DFT results

- CaGe₂O₅ in P1̄, no. 2, +3% uniaxial strain along [010], other dimensions held: PBE directional harmonic mean hole mass ⟨1/m_h*⟩⁻¹ 2.954 m_e, strain energy E_s 7.332 meV atom⁻¹, uniaxial tensile stress (negative in compression) 6.457 GPa
- rhombohedral double perovskite TaBiBa₂O₆: MACE-MPA-0+D3(BJ) (machine-learned potential) heat of formation -2.77 eV atom⁻¹
- Sn₄S₅Se₃ in P3m1, no. 156, +3% biaxial strain in the (0001) plane, other dimensions held: LDA directional harmonic mean hole mass ⟨1/m_h*⟩⁻¹ 0.658 m_e, strain energy E_s 19.49 meV atom⁻¹, ⟨σ_∥⟩ (tension positive) 4.254 GPa
- titanium zirconium oxide TiZr₃O₈ in Pmm2, no. 25: SevenNet-0 (machine-learned potential) heat of formation -3.22 eV atom⁻¹
- W3MoB8 in P3m1, +1.6% uniaxial strain along [0001]: PBE D(E) averaged from about 0.4 eV below to about 0.4 eV above E_F 0.302 states/eV per atom, strain energy E_s 4.249 meV atom⁻¹, uniaxial tensile stress (negative in compression) 9.089 GPa
- In2GaSbAs2 in Imm2: TPSS calculated band gap 0.00 eV
- zinc gallium aluminum oxide ZnGaAlO₄ in Imma, no. 74, -1.2% biaxial strain in the (001) plane: PBEsol maximum first-shell Ga–neighbour separation r_max 2.012 angstrom, (001) out-of-plane strain 1.368 %
- SnGe₃S₄ in Pm, no. 6, on the lattice of SnGe3Se4: rev-vdW-DF2 mean distance to the closest neighbouring atom 2.476 angstrom, mean S-site bond distance (CN = 3) 2.551 angstrom
- barium aluminum germanide BaAlGe in P6̄m2, no. 187, +2.25% biaxial strain in the (0001) plane, other dimensions held: PBE+D3(BJ) D(E) averaged from about 0.2 eV below to about 0.2 eV above E_F 0.547 states/eV per atom, mean Fermi velocity ⟨v_F⟩ 4.648 10⁵ m/s, strain energy E_s 11.00 meV atom⁻¹, ⟨σ_∥⟩ (tension positive) 2.664 GPa
- tin silicide Sn₃Si₅ in P3m1, no. 156, on the lattice of Ge3Si5: PBE mean distance to the closest neighbouring atom 2.367 angstrom, mean Sn-site bond distance (CN = 4) 2.553 angstrom
- 4H-silicon carbide, +2% biaxial strain in the (0001) plane, other dimensions held: GLLB-SC directional harmonic mean hole mass ⟨1/m_h*⟩⁻¹ 0.518 m_e; vs measured: unstrained SiC (4H, P63mc): hole mass 1 m_e (density-of-states)
- sodium manganese tantalum oxide Na₂Mn₃TaO₈ in R3̄m, no. 166: WC (remark: not the ground state) D(E) averaged from about 0.4 eV below to about 0.4 eV above E_F 0.438 states/eV per atom, spin polarization P close to the Fermi level 84.98 %, highest spin magnetic moment among all atomic sites 3.706 μB
- NbReSe3Te in P3m1: LDA heat of formation -0.40 eV atom⁻¹
- chromium sulfide bromide, two-dimensional crystal, -1.2% uniaxial strain in its plane, at right angles to a shortest lattice vector: PBE highest spin magnetic moment among all atomic sites 2.915 μB, strain energy E_s 1.434 meV atom⁻¹, σ_2D (uniaxial, tensile positive) -1.306 N/m
- ReSSe in P-6m2: revPBE calculated band gap 0.00 eV; vs measured: ReSSe (alloy, P-1): optical gap 1.39 eV (exciton peak in optical absorption)
- nickel disilicide in Fm3̄m, no. 225, +3.6% shear strain between [001] and [110]: GFN1-xTB (tight binding) (remark: without LO-TO splitting) ω_max(Γ) 204 1/cm
- rock-salt hafnium nitride, at 3 GPa: LDA cell volume per atom 11.0 A^3/atom; vs measured: HfN (Fm-3m) at ambient pressure: volume 11.53 Å³/atom (diffraction)
- Ta₃Pb₃C₄Ge₂ in P3m1, no. 156: rev-vdW-DF2 heat of formation 0.69 eV atom⁻¹
- tungsten molybdenum carbide W₃MoC₄ in Imm2, no. 44, -0.75% uniaxial strain along [100]: MACE-MPA-0 (machine-learned potential) cell volume per atom 10.2 A^3/atom
- cadmium magnesium vanadium oxide CdMgV₄O₈ in F4̄3m, no. 216: LDA heat of formation -2.48 eV atom⁻¹
- gallium indium aluminum antimonide Ga₂InAlSb₄ in P3m1, no. 156: MACE-MPA-0 (machine-learned potential) lowest zone-centre optic mode frequency (negative when imaginary) 35.34 1/cm
- W2Se3Te, sheet, +2% biaxial strain in its plane: Stillinger-Weber (force field) strain energy E_s 10.92 meV atom⁻¹, average in-plane stress σ_2D (+ tensile, − compressive) 2.592 N/m
- LaNaAsI in P4/mmm, no. 123: HSE06 calculated band gap 0.61 eV
- GeSiO4 in P21/c, +1% uniaxial strain along [010]: rigid-ion Morse (force field) cell volume per atom 8.9 A^3/atom